Compound	Symmetry	System	Functional	Remark	Result	measured
β-ZrI₂	-	-	r2SCAN+rVV10	-	mass density 5.94 g cm⁻³; energy relative to the most stable decomposition products -57 meV/atom; crystal binding energy relative to isolated atoms 4.01 eV atom⁻¹	-
Si₂As₂Te	Imm2	-	hybrid DFT (HSE06)	-	E_form -0.04 eV atom⁻¹	-
Sr(SCN)2	Immm	-	DFT (r2SCAN)	-	E_form -0.51 eV atom⁻¹	-
IrNiLuB	P1	-	DFT (r2SCAN)	-	mass density 12.98 g cm⁻³; energy relative to the most stable decomposition products 26 meV/atom; crystal binding energy relative to isolated atoms 6.27 eV atom⁻¹; D(EF) 0.49 per eV per atom	-
ZnSrOS	P6₃mc	-	DFT (r2SCAN)	-	mass density 4.35 g cm⁻³; energy relative to the most stable decomposition products -3 meV/atom; crystal binding energy relative to isolated atoms 4.32 eV atom⁻¹	-
CrB-type TaB	-	-	DFT-PBEsol	-	αK_T (PBEsol, 300 K) 4.31 MPa/K; absolute value of the average CLTE at 300 K, calculated with PBEsol 4.8 ppm/K	-
Bi2Ge3Te6	R3m	-	r2SCAN+D4	-	E_form -0.11 eV atom⁻¹	Bi2Ge3Te6 (R-3m): formation enthalpy = -266.9 kJ/mol (powder, 298 K, EMF of concentration cells)
SrPdTl2	Cmcm	-	r2SCAN+rVV10	-	calculated electronic band gap 0.00 eV	-
HgIO₃	P1̄	-	hybrid DFT (HSE06)	-	calculated electronic band gap 3.72 eV	-
TlRb₃F₆	P2₁/c	-	DFT (r2SCAN)	-	atomic volume 20.6 A^3/atom	TlRb3F6 (I4/mmm): volume = 20.11 Å³/atom (diffraction)
LaSiH	Cmcm	-	phonons alone in r2SCAN, at 300 K	-	electronic mean free path ℓ at T = 300 K calculated with r²SCAN 12.8 nm	-
Rb2PbF6	P63mc	-	r2SCAN, of the electrons alone, at long wavelengths	-	real part of the refractive index 1.482; Δn 0.018	-
In2Se2S	Cc	start: r²SCAN	G0W0@r2SCAN	-	G0W0-corrected r2SCAN minimum direct band gap 2.20 eV; G₀W₀/r²SCAN gap difference Eg(direct) − Eg(fundamental) 0.00 eV	-
LiBiSb2	P4/nmm	-	r2SCAN+rVV10	-	E_form -0.15 eV atom⁻¹	-
NiCu₃CsTe₃	Pmm2	-	r2SCAN+rVV10	the magnetic order is undecided	largest atomic magnetic moment 0.29 Bohr magnetons; spontaneous magnetization 0.02 T; spin polarization ratio at the Fermi energy (absolute value) 8 %; energy change from FM to the most stable non-FM ordering 0.0 meV per magnetic atom	-
AuKTe	Pmma	temperature: 600, doping: 20	a constant relaxation time in r2SCAN with spin-orbit coupling	-	Seebeck coefficient at 600 K and an electron concentration of 10²⁰ cm⁻³ in the constant relaxation time approximation -138 μV/K; Seebeck coefficient at 600 K and a hole concentration of 10²⁰ cm⁻³ in the constant relaxation time approximation 234 μV/K	-